Calculations on Sc2GeO5 (space group C2/c) with r2SCAN+rVV10 yield a net magnetic moment of 0.00 μB per atom.
With r²SCAN, we obtain for Li5YS4 (space group Immm) a bulk modulus of 43 GPa.
With HSE06+D3, we obtain for AuAsS (space group P21/m) a calculated band gap of 0.66 eV.
With r²SCAN, we obtain for the (101) KN5 surface (space group Pnma) a surface energy of 0.07 J/m².
Calculations on Ga4SnSb2Te (space group I-4) with HSE yield a volume of 29.5 Å³ per atom.
Calculations on CaWO4 (space group I41/a) with r²SCAN yield a volume of 13.0 Å³ per atom. In the lab, it shows a volume of 13.03 Å³/atom (diffraction).
Calculations on Sc4TaN5 (space group Immm) with phonons alone in PBEsol, at 300 K yield a mean free path of electrons at 300 K of 6.7 nm.
Calculations on In2VO5 (space group Pna21) with r2SCAN+U yield a density of 6.39 g/cm³ and an energy above competing phases of 0 meV/atom. When In2VO5 (Pnma) is measured, the density is 6.52 g/cm³ (single crystal, measured density).
With r²SCAN, we obtain for Cs2MnFe(CN)6 (space group Fm-3m) a depth of absorption at 30.4 nm by TDDFT of 32.5 nm, a depth of absorption at 58.4 nm by TDDFT of 13.7 nm, a reflectance at 30.4 nm by TDDFT of 0.40 % and a reflectance at 58.4 nm by TDDFT of 5.7 %.
With G0W0@r2SCAN, we obtain for Sc2Cu2P3 (space group C2/m) a lifetime of electrons at 2 eV by G0W0 of 8.6 fs, an inelastic mean free path of electrons at 2 eV by G0W0 of 1.6 nm, an inelastic mean free path of electrons at 5 eV by G0W0 of 0.8 nm, a lifetime of holes at 2 eV by G0W0 of 10.9 fs and an inelastic mean free path of holes at 2 eV by G0W0 of 2.9 nm.
Calculations on Ni3PtSi4 (space group P21/m) with r²SCAN yield a product of λ and the phonons' mean square energy of 195 meV² and a logarithmic mean energy of the phonons that couple in r2SCAN of 20.3 meV.
With HSE06 with independent particles, at 589 nm, we obtain for gamma-Sr2GeSe4 (wavelength: 589) a refractive index at 589 nm, if that lies below the direct gap, on HSE06's bands of 2.46 and a birefringence at 589 nm, if that lies below the direct gap, on HSE06's bands of 0.075.
Calculations on PbGa2O4 (space group Ama2) with r2SCANh yield a net magnetic moment of 0.00 μB per atom.
With r2SCAN+rVV10, we obtain for the (114) AgCu2AsTe4 surface (space group I-42m) a surface energy of 0.46 J/m².
Calculations on Bi2Te (space group P-3m1) (gap: HSE06, wavelength: 193, period: 100, width: 30, height: 150) with r2SCAN, with independent particles yield a film's refractive index n at 193 nm of 1.37 and a film's extinction coefficient k at 193 nm of 1.31.
Calculations on Mg30ZnSnO32 (space group P4/mmm) with r2SCAN+U yield a formation energy of -2.89 eV per atom.
Calculations on GaSbS4 (space group P2/m) with r2SCAN+rVV10 yield a net magnetic moment of 0.00 μB per atom.
With a calculation of effective masses (r2SCAN on HSE06's structure, without spin-orbit coupling), we obtain for BaZnCl4 (space group Pnna) a density-of-states mass of the electrons of 0.52 mₑ, a density-of-states mass of the holes of 5.35 mₑ, a mean hole mass of 5.61 mₑ, an electrons' least distance to the next band, among the states near their edge of 0.55 eV, an electron mass in the lightest direction of 0.46 mₑ and an electron mass in the heaviest direction of 0.62 mₑ.
With phonons alone in r2SCAN, at 300 K, we obtain for Y3RuCu2 (space group P4/mmm) a mean free path of electrons at 300 K in r2SCAN, with any correction for spin-orbit coupling of 7.5 nm and a phonon-limited resistivity at 300 K in r2SCAN, with any correction for spin-orbit coupling of 18.72 μΩ cm.
With r²SCAN, we obtain for CdI2-type YbI2 a bulk modulus of 9 GPa.
Calculations on Sc2PtSn (space group Fm-3m) with r²SCAN yield a density of 8.35 g/cm³, an energy above competing phases of 170 meV/atom, a cohesive energy of 5.12 eV/atom and a states at Fermi level of 0.57 per eV per atom.
Calculations on Ba3Pt2 (space group R-3) with r²SCAN yield a ratio of the second-greatest to the greatest of the three principal plasma energies of 1, a share of sunlight that a flat surface absorbs of 55 %, a transmittance of daylight through a film 10 nm thick of 46 %, a plasmonic quality −ε1/ε2 at 633 nm of 0.00, a reflectance at 633 nm of 35 % and a contrast of the reflectance between polarisations at 633 nm of 4 points.
Calculations on RbAs (space group P212121) with strained cells' levels (r2SCAN, without spin-orbit coupling) yield an electrons' deformation potential of 1.5 eV.
Calculations on Cd2SbBr (space group I-42d) with r²SCAN yield a volume of 35.0 Å³ per atom.
Calculations on HAsO2 (space group Pna21) with r²SCAN yield an electronic permittivity by r2SCAN of 3.28.
Calculations on Mg3Ge9B36C (space group R3m) with GGA-PBEsol yield a bulk modulus of 154 GPa.
Calculations on Co21B6Sb2 (space group Fm-3m) with Meep, on r2SCAN yield a wire-grid extinction ratio at 193 nm of 23.0 dB and a wire-grid transmittance at 193 nm of 29 %.
Calculations on Si8Te7S (space group R3m) with r2SCAN+rVV10 yield a net magnetic moment of 0.00 μB per atom.
With r2SCAN+rVV10, we obtain for LaHBr2 (space group P63/mmc) a shear modulus of 16 GPa and a Young's modulus of 40 GPa.
With r2SCAN+D4, we obtain for GeTeSe (space group P21/c) a shear modulus of 6 GPa and a Young's modulus of 15 GPa.
Calculations on CuFeO3 (space group R-3) (temperature: 300) with Boltzmann equation in the hybrid HSE06 yield a mean width of the phonons, as a share of their frequency, at 300 K by the Boltzmann equation in HSE06 of 1.42 % and a share of the lattice thermal conductivity that is tunnelling between modes at 300 K by the Boltzmann equation in HSE06 of 2.43 %.
Calculations on MgHgSe2 (space group I-42d) (temperature: 300) with r2SCAN+rVV10 yield a lattice thermal conductivity along c at 300 K by the Boltzmann equation in r2SCAN of 0.74 W/(m K).